Computed values

compound	space group	case	method	remark	result	experiment
monoclinic Hf1 Se4 Te1	#12	-	HSE06+D3(BJ)	-	calculated lowest direct band-gap energy E_dir 0.895 eV; m_h* (harmonic average over directions) 0.151 m_0	-
Ba2ZnAsBi	P21/m	-	B1WC	-	calculated lowest direct band-gap energy E_dir 0.940 eV	-
La2Sn2O7 pyrochlore	-	ε_[110] = -3%, uniaxial	HSE06	-	calculated lowest direct band-gap energy E_dir 4.544 eV; strain energy 9.696 meV atom⁻¹; uniaxial normal stress (compression negative) -7.324 GPa	unstrained La2Sn2O7 (cubic, Fd-3m): optical gap 3.93 eV (hydrothermal powder, 13 nm crystallites, from absorption edge, UV-vis diffuse reflectance)
triclinic C18H10Cl2O2S2	#2	ε_[100] = -2.4%, uniaxial	HISS	-	calculated lowest direct band-gap energy E_dir 2.223 eV	unstrained C18H10Cl2O2S2 (P-1): optical gap 2.08 eV (295 K, optical spectroscopy)
tetragonal Ag1 K5 O2 Pd1	#123	ε_[001] = -1%, uniaxial	HSE06	-	calculated lowest direct band-gap energy E_dir 1.052 eV; strain energy 0.603 meV atom⁻¹; uniaxial normal stress (compression negative) -0.601 GPa	-
rhombohedral Cd1 Mg1 S1 Se1	#160	ε_[0001] = -0.75%, uniaxial	HSE06	-	calculated lowest direct band-gap energy E_dir 2.218 eV; strain energy 0.311 meV atom⁻¹; uniaxial normal stress (compression negative) -0.513 GPa	-
rhombohedral Bi1 Ge1 Se3	#148	fixed SiBiSe3 cell	B1WC	-	calculated lowest direct band-gap energy E_dir 1.122 eV	-
LaCO	C2/m	-	r2SCAN	-	calculated lowest direct band-gap energy E_dir 3.392 eV	-
rhombohedral Be1 Cd4 S1 Te4	#160	-	AM05	-	calculated lowest direct band-gap energy E_dir 0.474 eV	-
monoclinic C6 F4 I2	#14	under biaxial strain of +2% in the (001) plane	vdW-DF3-opt2	-	calculated lowest direct band-gap energy E_dir 2.692 eV	-
monoclinic Cu4 S1 Te5 Zr2	#8	under biaxial strain of +4.5% in the (001) plane, other dimensions fixed	PBEsol	-	calculated lowest direct band-gap energy E_dir 0.318 eV	-
rhombohedral S	-	under biaxial strain of -2.25% in the (11-20) plane	HSE06+D3	-	calculated lowest direct band-gap energy E_dir 3.417 eV; median optical transition energy 8.472 eV	-
monoclinic Se3 Zr1	#11	-	HSE06+D3	-	calculated lowest direct band-gap energy E_dir 1.378 eV	-
monoclinic Cs2 K2 P1 Sb3 Zn4	#8	-	HSE06	-	calculated lowest direct band-gap energy E_dir 0.774 eV	-
monoclinic C10H10Cl4N2Pt	#12	at p = 3 GPa	LDA	-	calculated lowest direct band-gap energy E_dir 0.840 eV	-
rhombohedral S2 Sn1	#166	fixed SnSe2 cell	HSE06+D3(BJ)	-	calculated lowest direct band-gap energy E_dir 2.307 eV	unstrained S2 Sn1 (CdI2 type, P-3m1): smallest direct gap 2.88 eV (single crystal, forbidden direct transitions, optical absorption)
chalcopyrite ZnSnAs2	#122	under biaxial strain of +1.5% in the (001) plane, other dimensions fixed	HSE06	-	calculated lowest direct band-gap energy E_dir 0.500 eV; strain energy 4.566 meV atom⁻¹; mean in-plane stress σ_∥ (positive = tensile) 1.931 GPa	unstrained ZnSnAs2 (I-42d): band gap 0.7 eV (polycrystal, thermal gap from Arrhenius slope of high-temperature conductivity)
monoclinic K2 O9 Ti4	#12	at p = 4 GPa	r²SCAN+D3(BJ)	-	calculated lowest direct band-gap energy E_dir 3.700 eV	K2 O9 Ti4 (C2/m) at ambient pressure: band gap 3.54 eV (optical absorption edge)
rhombohedral Cd1 F6 Zr1	#148	-	mBEEF	-	calculated lowest direct band-gap energy E_dir 6.886 eV	-
trigonal Ge1 Se10 Ti4	#164	fixed Ti4SnSe10 cell	MGGAC	doubtful: the gap is so narrow that the bands may be crossed or inverted	calculated lowest direct band-gap energy E_dir 0.491 eV	-
monoclinic Na1 O8 P3	#12	-	HSE06	-	calculated lowest direct band-gap energy E_dir 6.985 eV	-
monoclinic Al3 Ga1 Se6	#8	-	HSE06	-	calculated lowest direct band-gap energy E_dir 3.001 eV; m_h* (harmonic average over directions) 0.550 m_0	-
CS2	Cmce	at 1.5 GPa	LDA	-	calculated lowest direct band-gap energy E_dir 2.009 eV	-
monoclinic Ba2 La1 O6 Ta1	#12	ε_[100] = -1%, uniaxial	PBEsol	-	calculated lowest direct band-gap energy E_dir 3.702 eV	-
trigonal F2 O6 P2 Si1	#147	under biaxial strain of -1.5% in the (0001) plane	PBE0	-	calculated lowest direct band-gap energy E_dir 9.568 eV	-
HgB2GeO6	R-3	-2.25% biaxial strain in the (11-20) plane, other dimensions held	HSE06	-	calculated lowest direct band-gap energy E_dir 4.341 eV	-
monoclinic Ga3 In3 P2 Sb4	#8	under biaxial strain of -1.5% in the (001) plane	HSE06	-	calculated lowest direct band-gap energy E_dir 0.162 eV	-
monoclinic Cs1 H1 Mo1 N2 O9	#14	-	r2SCAN	-	calculated lowest direct band-gap energy E_dir 3.978 eV	-
C2Cl16Si6	P-1	at 1.5 GPa	DD-RSH-CAM	-	calculated lowest direct band-gap energy E_dir 7.596 eV	-
rhombohedral Ge1 S6 Sn1 Zn2	#146	-	r²SCAN+D3(BJ)	-	calculated lowest direct band-gap energy E_dir 1.529 eV	-
monoclinic In2 O7 Ti2	#12	under biaxial strain of -1% in the (001) plane	PBEsol	-	calculated lowest direct band-gap energy E_dir 3.245 eV	-
monoclinic As4 Ca1 Ga2 Sr2	#12	under biaxial strain of -1.2% in the (001) plane	r2SCAN	doubtful: the gap is so narrow that the bands may be crossed or inverted	calculated lowest direct band-gap energy E_dir 0.116 eV	-